{"compound": "zinc-blende ZnS", "system": "+1% strain applied along the [001] axis", "experiment": "unstrained ZnS (F-43m): highest zone-centre phonon 278 cm⁻¹ (at 16 K, by Raman scattering)", "method": "PBEsol+U+D3(BJ)-ATM", "remark": "without LO-TO splitting", "maximum zone-center phonon frequency (no LO-TO splitting) [cm-1]": 295}
{"compound": "Hf4AuSnN2", "space_group": "P-6m2", "method": "OFR2", "N(E) within ~0.2 eV of EF [states/eV per atom]": 0.362}
{"compound": "MgYAlGe2", "space_group": "P3m1", "method": "r2SCAN", "E_f [eV/atom]": -0.59}
{"compound": "LaYO3", "space_group": "P3m1", "system": "1 + 1 superlattice", "method": "r2SCAN", "largest normal-mode wavenumber at the simulation cell's Brillouin-zone center [cm-1]": 493.2}
{"compound": "MgCd2HgTe4", "space_group": "Pm", "method": "PBE0", "minimum optical phonon frequency ω_min at the Γ point (imaginary modes negative) [cm-1]": 24.81}
{"compound": "Ge2BO3Br", "space_group": "P321", "method": "DSH", "calculated band gap [eV]": 4.50}
{"compound": "Sc3Co6CdIn2", "space_group": "C2/m", "method": "LDA", "N(E) within ~0.4 eV of EF [states/eV per atom]": 0.918}
{"compound": "ordered InP0.8Sb0.2", "space_group": "Imm2", "system": "-2.4% biaxial strain parallel to (100)", "method": "MACE-MPA-0 (machine-learned potential)", "minimum optical phonon frequency ω_min at the Γ point (imaginary modes negative) [cm-1]": 41.76}
{"compound": "CdHgZn2S4", "space_group": "I-42m", "method": "PBEsol", "minimum optical phonon frequency ω_min at the Γ point (imaginary modes negative) [cm-1]": 50.30}
{"compound": "MgCd2ZnSe4", "space_group": "P-42m", "method": "HSE06", "remark": "doubtful: it includes the strain energy of another functional's geometry", "E_f [eV/atom]": -0.94}
{"compound": "Ca3Fe2PbO9", "space_group": "P-3m1", "method": "r2SCAN", "calculated band gap [eV]": 0.00}
{"compound": "CaMgTe2", "space_group": "R-3m", "system": "-3.6% biaxial strain parallel to (0001)", "method": "MACE-MPA-0 (machine-learned potential)", "volume [A^3/atom]": 28.0}
{"compound": "full-Heusler NbNi2Sn", "experiment": "volume 14.58 Å³/atom (diffraction)", "method": "LAK", "volume [A^3/atom]": 15.3}
{"compound": "LaAg2GaS4", "space_group": "I-4", "method": "MS-B86bl", "mh* (harmonic average over directions) [m_e]": 1.948}
{"compound": "TiSe", "space_group": "P63/mmc", "system": "+1% strain applied along the [0001] axis", "method": "r2SCAN", "N(E) within ~0.2 eV of EF [states/eV per atom]": 0.588, "Fermi-surface average of vF [10⁵ m/s]": 2.440, "E(ε) − E(0) [meV per atom]": 0.907, "longitudinal stress in uniaxial tension (+) or compression (−) [GPa]": 1.894}
{"compound": "ScV3O4Br4", "space_group": "Fmm2", "method": "HISS", "calculated band gap [eV]": 3.43}